First-principles data

Compound & Space group & System & Theory & Largest single-site spin moment (m$_{max}$) [μ_B] & measured \\
\hline
gallium ferrite & No. 194 & parallel spin alignment & LDA & 4.008 & FeGaO3 (Pna21): ordered moment 4.5 μB (for Fe, Fe2 site) \\